DFT results

Mg2CdZn3O6 (P3m1, no. 156), substitutional P on the O site (site 5 of 6), 1 out of 18 by PBE0 (remark: doubtful: the moment doesn't fit the electron count, so bands are partly filled on this k-mesh) -> computed widest DOS gap near the Fermi level E_F 0.549 eV, computed ε(lowest unoccupied) − ε(highest occupied) 0.000 eV, total spin magnetic moment of the cell 1.5 μB, largest local spin magnetic moment μ_spin 0.415 μB
ordered PbS0.5Se0.5 (R-3m, no. 166), (11-20)-oriented surface, 4.3 Å thick by MS2 -> valence band maximum below the vacuum level 4.90 eV
CuNi3I8 (C2/m, no. 12), free-standing 2D crystal, 2L by DFT (LDA) -> magnetic moment 0.43 μB per atom
α-aluminum trifluoride (R-3c, no. 167), (10-10)-oriented surface, 4.3 Å thick by DFT (PBE) -> electron affinity 3.64 eV
Cu2TlSe2 (I4/mmm, no. 139) by DFT (PBEsol) -> cell length a 3.778 Å, unit-cell parameter c 14.13 Å, ρ 8.055 g/cc, mean distance to the closest neighbouring atom 2.615 Å, shortest interatomic contact 2.435 Å [measured: a = 3.857, c = 14.038 Å]
ordered Ga0.75Al0.25As (P3m1, no. 156), (11-20)-oriented surface, 6.0 Å thick by WC -> electron affinity 4.45 eV
CoNiSi4 (P-1), neutral Si vacancy (site 2 of 4), 36-atom cell by DFT (PBE) -> density of states within about 0.4 eV of the Fermi energy 0.268 states/eV per atom
YScTa2O8 (P2), neutral Sc interstitial, 24-atom cell by PBE0 (remark: doubtful: the moment doesn't fit the electron count, so bands are partly filled on this k-mesh) -> computed widest DOS gap near the Fermi level E_F 4.052 eV, computed ε(lowest unoccupied) − ε(highest occupied) 0.000 eV, total spin magnetic moment of the cell 0.750 μB, largest local spin magnetic moment μ_spin 0.212 μB
B3 aluminium phosphide, (110)-oriented surface, 7.8 Å thick by PW91 (remark: doubtful: it includes the strain energy of another functional's geometry) -> surface energy γ 0.93 J/m^2
lanthanum aluminum germanide (I41md, no. 109), neutral Al antisite on the Ge site, calculated in a cell of 30 atoms by DFT (PBEsol) -> density of states within about 0.4 eV of the Fermi energy 0.303 states/eV per atom
niobium monophosphide (I41md, no. 109), (100)-oriented surface, 6.7 Å thick by rev-vdW-DF2 (remark: doubtful: it includes the strain energy of another functional's geometry) -> surface energy γ 2.87 J/m^2
Mo4S3Se2Te3 (Pm, no. 6) by PBE+D3(BJ) -> average bond length from Mo to its 6 closest atoms 2.552 Å
cubic indium(III) nitride, (110)-oriented surface, 8.9 Å thick by DFT (LDA) -> electron affinity 5.11 eV [measured: InN (P63mc): electron affinity = 5.8 eV (approximate value)]
Co2GeSi (P21) by DFT (r2SCAN) -> cell length a 4.484 Å, lattice parameter b 4.477 Å, unit-cell parameter c 8.967 Å, angle β between the conventional lattice vectors a and c 90.14 °
alpha-germanium monotelluride, substitutional Sb on the Te site, +1% (0001) epitaxial strain, dopant fraction 1/16 by DFT (PBEsol) -> cell length a 4.197 Å, unit-cell parameter c 10.23 Å, avg. dopant–NN distance (6 neighbors) 2.895 Å, volumetric strain based on volume per atom -1.173 %
titania (Pnma, no. 62), (001)-oriented surface, 18.1 Å thick by DFT (PBE) -> valence band maximum below the vacuum level 6.58 eV [measured: TiO2 (P42/mnm): ionisation energy = 7.36 eV (single crystal, (001) face, photoelectron spectroscopy)]
delafossite PdCoO2 (R-3m, no. 166) by DFT (PBE) (remark: doubtful) -> density of states within about 0.2 eV of the Fermi energy 0.151 states/eV per atom
ordered Hf0.5Ti0.5Si (Pmc21, no. 26), (010)-oriented surface, 10.3 Å thick by PET-OMAD-S (machine-learned potential) -> surface energy γ 2.40 J/m^2
Co4NiSi10 (P-1, no. 2), neutral Si self-interstitial, calculated in a cell of 30 atoms by DFT (PBE) -> density of states within about 0.4 eV of the Fermi energy 0.223 states/eV per atom
rhombohedral LaOF (R-3m), (11-20) surface, 6.0 Å film by SevenNet-0 (machine-learned potential) -> surface energy γ 0.81 J/m^2
BaAu2 (P6/mmm, no. 191), (11-20)-oriented surface, 4.8 Å thick by DFT (r2SCAN) (remark: doubtful: it includes the strain energy of another functional's geometry) -> surface energy γ 0.74 J/m^2
aluminium (Fm-3m, no. 225), (001)-oriented surface, 18.1 Å thick by DFT (LDA) -> surface energy γ 1.15 J/m^2 [measured: Al (Fm-3m): mean surface energy = 1.1 J/m² (300 K, approximate)]
La2CoNi (R3m, no. 160) by DFT (PBE) -> formation energy from the elements -0.18 eV atom⁻¹
hexagonal Na3Sb (P63/mmc), (0001) surface, 4.7 Å film by DFT (PBE) -> valence band maximum below the vacuum level 2.80 eV [measured: Na3Sb (P63/mmc): ionisation energy = 3.1 eV (film, photoelectric threshold energy, photoemission threshold)]
MnBi2Te4 (R-3m, no. 166) by r2SCAN+D3(BJ) -> cell length a 4.310 Å, unit-cell parameter c 41.56 Å, ρ 7.325 g/cc, mean distance to the closest neighbouring atom 2.988 Å, mean interlayer spacing ⟨d⟩ 13.85 Å [measured: a = 4.328, c = 40.912 Å (single crystal, single-crystal X-ray diffraction)]
rhombohedral tetracesium lead hexabromide by DFT (r2SCAN) (remark: doubtful: it includes the strain energy of another functional's geometry) -> formation energy from the elements -1.91 eV atom⁻¹
Ti2TaNbRu4 (P4/mmm), neutral Ti-on-Nb antisite, 32-atom cell by DFT (PBEsol) -> density of states within about 0.4 eV of the Fermi energy 0.722 states/eV per atom
ordered GaTe0.5Se0.5 (R3m, no. 160), free-standing 2D crystal, 2L by rev-vdW-DF2 -> computed band-gap energy 0.80 eV [measured: GaTe0.5Se0.5 (alloy, monoclinic, C2/m): band gap = 1.8 eV (nanostructure, photoluminescence)]
Sn3ZnO4 (Pmm2, no. 25) by rVV10 -> atomic volume 18.4 Å3/atom
C54-titanium disilicide, (010)-oriented surface, 10.2 Å thick by vdW-DF-C09 (remark: doubtful: it includes the strain energy of another functional's geometry) -> surface energy γ 2.44 J/m^2
CoPtCu6 (P4/mmm, no. 123), neutral Cu antisite on the Pt site, calculated in a cell of 32 atoms by DFT (r2SCAN) (remark: doubtful) -> density of states within about 0.4 eV of the Fermi energy 0.375 states/eV per atom, spin polarization ratio near the Fermi energy -26.10 %
Pb3C2Ge (P3m1), (11-20) surface, 6.0 Å film by DFT (PBE) -> surface energy γ -0.32 J/m^2